DFT results

Crystal & Symmetry & Theory & Cell volume per atom [Å3/atom] & expt. \\
\hline
orthorhombic Hf$_{2}$AlSi$_{2}$ & Immm, no. 71 & DFT (r2SCAN) & 16.6 & - \\
monoclinic Ca$_{2}$GaGeN & P2$_{1}$/m, no. 11 & DFT (r2SCAN) & 20.2 & - \\
RuO2 & P42/mnm & DFT (r2SCAN) & 10.5 & volume = 10.45 Å³/atom (diffraction) \\
orthorhombic Li$_{3}$Pd$_{4}$Bi & Pmma, no. 51 & DFT (r2SCAN) & 15.3 & - \\
monoclinic Ba$_{3}$Mn$_{2}$RuO$_{9}$ & C2/m, no. 12 & r2SCAN+U & 13.6 & - \\
Ca4PdCu3 & Pmm2 & DFT (r2SCAN) & 23.5 & - \\
monoclinic CsLi$_{2}$(OH)$_{3}$ & P2$_{1}$/m, no. 11 & hybrid DFT (HSE06) & 11.7 & - \\
rhombohedral caesium chlorate & R3m, no. 160 & DFT (r2SCAN) & 19.6 & volume = 19.67 Å³/atom (298 K, diffraction) \\
tetragonal BaMgSi & P4/nmm, no. 129 & DFT (r2SCAN) & 28.4 & volume = 27.88 Å³/atom (diffraction) \\
orthorhombic AsTe$_{5}$ & Cmmm, no. 65 & r2SCAN+rVV10 & 30.2 & - \\
tetragonal LaNiPN & P4/nmm, no. 129 & DFT (r2SCAN) & 14.7 & - \\
Sr3Al2N4 & Pnna & DFT (r2SCAN) & 15.7 & - \\